{"formula": "LiAg7O4", "sg": "C2/m", "xc": "PBEsol", "cell length a [Å]": 6.384, "c lattice constant [Å]": 9.133, "ρ [g/cm3]": 6.925, "average nearest-neighbour interatomic distance [Å]": 1.973, "lattice angle β of the conventional cell [°]": 90.83}
{"formula": "Ni2GeSi", "sg": "P21/m", "case": "-0.8% biaxial strain in the (100) plane", "xc": "PBEsol", "cell length a [Å]": 5.228, "b-axis lattice constant [Å]": 3.386, "c lattice constant [Å]": 5.595, "ρ [g/cm3]": 7.315, "average nearest-neighbour interatomic distance [Å]": 2.288, "shortest Ge–X distance (X in the first shell) [Å]": 2.323}
{"formula": "MgSnO2", "sg": "#99", "case": "at 4 GPa", "xc": "LDA", "V/N [Å³ per atom]": 14.6}
{"formula": "SiGeC2", "sg": "#187", "xc": "rev-vdW-DF2", "V/N [Å³ per atom]": 15.1}
{"formula": "SnCdO3", "sg": "#12", "case": "+2% biaxial strain in the (010) plane, other dimensions held", "xc": "LDA", "remark": "doubtful: the gap is so narrow that the bands may be inverted", "average electron effective mass [m_0]": 0.10}
{"formula": "ScLuSi2O7", "sg": "#5", "case": "-2.25% uniaxial strain along [100], other dimensions held", "xc": "PBE", "remark": "doubtful", "E_strain [meV atom⁻¹]": 6.146}
{"formula": "Al5Co2Rh3", "sg": "#12", "xc": "PBE", "calculated band-gap energy [eV]": 0.00}
{"formula": "TaHfCaSrO6", "sg": "#82", "xc": "PW91", "mean density of states in a window of roughly ±0.2 eV centred on EF [states/eV per atom]": 0.243}
{"formula": "Ba3NAs", "sg": "Pm-3m", "case": "+1% uniaxial strain along [111], other dimensions held", "xc": "PBEsol", "E_strain [meV atom⁻¹]": 0.609, "uniaxial stress (tension positive) [GPa]": 0.737}
{"formula": "rutile TiO2", "sg": "#136", "case": "-1.5% uniaxial strain along [001]", "xc": "PBEsol", "E_strain [meV atom⁻¹]": 2.907, "uniaxial stress (tension positive) [GPa]": -6.118}
{"formula": "Zn5S2Se2Te", "sg": "R3m", "case": "-0.8% biaxial strain in the (0001) plane", "xc": "LDA", "calculated band-gap energy [eV]": 0.18}
{"formula": "HgMg3S4", "sg": "Pm", "case": "at 4.5 GPa", "xc": "PBEsol", "V/N [Å³ per atom]": 21.7}
{"formula": "B20 CoSi", "sg": "P213", "case": "+3% shear strain between [001] and [110]", "xc": "PBE", "calculated band-gap energy [eV]": 0.00}
{"formula": "Li2F", "sg": "#164", "xc": "PBE", "V/N [Å³ per atom]": 12.2}
{"formula": "BiTeCl", "case": "two-dimensional crystal, -1.6% uniaxial strain along a shortest lattice vector", "xc": "SevenNet-0 (machine-learned potential)", "remark": "without LO-TO splitting", "highest-frequency Γ mode without LO–TO splitting [cm⁻¹]": 175}
{"formula": "TaScO4", "sg": "#14", "case": "on the lattice of YTaO4", "xc": "MS2", "hole effective mass (harmonic mean over directions) [m_0]": 2.626}
{"formula": "Co2MgO4", "sg": "#59", "xc": "r2SCAN0", "calculated band-gap energy [eV]": 5.13}
{"formula": "TaGeSi", "sg": "I4mm", "case": "on the lattice of WGeSi", "xc": "PBE", "mean density of states in a window of roughly ±0.2 eV centred on EF [states/eV per atom]": 0.269}
{"formula": "MnLiOS", "sg": "#156", "xc": "PBEsol", "heat of formation [eV atom⁻¹]": -1.24}
{"formula": "Ge3As4", "sg": "#159", "xc": "PBEsol", "lowest q = 0 optical phonon frequency ν_opt (minus sign if imaginary) [cm⁻¹]": -53.58}
{"formula": "hexagonal FeGe", "sg": "P6/mmm", "observed": "FeGe (cubic B20, P213): saturation moment per atom 0.5 μB", "xc": "LDA", "total magnetic moment per atom [μB per atom]": 0.58}
{"formula": "W4VN5", "sg": "I4/m", "case": "at 3 GPa", "xc": "PBEsol", "remark": "doubtful", "total magnetic moment per atom [μB per atom]": 0.21}
{"formula": "RePtS2Te2", "sg": "Imm2", "case": "+1% biaxial strain in the (100) plane", "xc": "PBEsol", "longest Re bond length in the first coordination shell [Å]": 2.780, "ε⊥ (normal to the (100) plane) [%]": -0.390}
{"formula": "ZrHfO4", "sg": "#115", "xc": "PBE", "cell length a [Å]": 3.605, "c lattice constant [Å]": 5.255, "ρ [g/cm3]": 8.113, "average nearest-neighbour interatomic distance [Å]": 2.072}
{"formula": "Bi2SbS3", "sg": "#156", "xc": "PBE+D3(BJ)", "V/N [Å³ per atom]": 26.0}
{"formula": "GaMg2AgSe4", "sg": "#31", "case": "+3.6% biaxial strain in the (010) plane, other dimensions held", "xc": "optB86b-vdW", "average electron effective mass [m_0]": 0.14}
{"formula": "monoclinic AlGaO3", "case": "+2.4% biaxial strain in the (010) plane", "observed": "AlGaO3 (alloy, R-3c): band gap 6.45 eV (film, XPS energy-loss onset)", "xc": "PBEsol", "calculated minimum direct band gap [eV]": 2.960}
{"formula": "layered CoLiO2", "sg": "#166", "case": "at 10 GPa", "xc": "PBEsol", "remark": "doubtful", "calculated minimum direct band gap [eV]": 1.089}
{"formula": "In2Sc2YN5", "sg": "#160", "xc": "PET-OMAD-S+D3(BJ) (machine-learned potential)", "heat of formation [eV atom⁻¹]": -1.24}
{"formula": "L10 FeNi", "sg": "#123", "case": "-3% biaxial strain in the (001) plane", "xc": "PBEsol", "lowest q = 0 optical phonon frequency ν_opt (minus sign if imaginary) [cm⁻¹]": 207.7}
{"formula": "wurtzite GaP", "sg": "#186", "observed": "GaP (F-43m): Poisson's ratio 0.31 (single crystal), Knoop hardness 8.34 GPa, longitudinal speed of sound 6.32 km/s (298 K)", "xc": "LDA", "second-order elastic constant C13 [GPa]": 43.23, "second-order elastic constant C33 [GPa]": 196.5, "second-order elastic constant C44 [GPa]": 42.29, "VRH Poisson's ratio": 0.262, "calculated Vickers hardness (empirical relation) [GPa]": 7.887, "longitudinal sound velocity vl (polycrystalline) [km/s]": 6.230}
{"formula": "Nb2O3Se", "sg": "#156", "xc": "PBE+D3(BJ)", "V/N [Å³ per atom]": 14.2}